Calculated properties

Formula; Symmetry; Theory; Enthalpy of formation [eV per atom]; experiment
Al₂SiTe; C2/m; r2SCAN; -0.19; -
LiZnAsO₄; I4̄; r2SCAN+rVV10; -1.76; -
rock-salt barium oxide; Fm3̄m; r2SCAN+rVV10; -2.83; formation enthalpy -548 kJ/mol (quoted experimental value)
NaCd₂In₆; P4₂/mnm; r2SCAN+rVV10; -0.04; -
Pt₂SeS; P4̄m2; r2SCAN+rVV10; -0.41; -
Hf₆Zn₆N; Fd3̄m; r2SCAN; -0.55; -
ZnZrN₂; Pna2₁; r2SCAN+rVV10; -1.10; -
RbGaO₂; Pbca; HSE06; -1.87; -